Simulation summary

With SevenNet-0 (machine-learned potential), we obtain for LiAu2 in Fd-3m (on the lattice of LiPt2) a softest optical mode frequency at q = 0 (negative if unstable) of -45.59 1/cm.

Calculations on AgHBr2 in No. 140 with SG4 yield an average volume per atom of 19.5 Å^3/atom.

Calculations on MgAgCl3 in No. 162 with r2SCAN meta-GGA yield a mass density of 3.447 g cm⁻³, an average nearest-neighbor distance ⟨dNN⟩ of 2.496 Å, a unit cell dimension a of 6.604 Å, a length of lattice vector c of 6.084 Å and a closest interatomic contact involving silver of 2.492 Å.

Experimentally, Cu2ZnGeS4 (Pmn21) has a smallest direct gap of 2.38 eV (300 K, electrolyte electroreflectance). With HSE06 hybrid DFT, we obtain for Cu2ZnGeS4 in P-42m a theoretical minimum vertical band gap of 1.425 eV.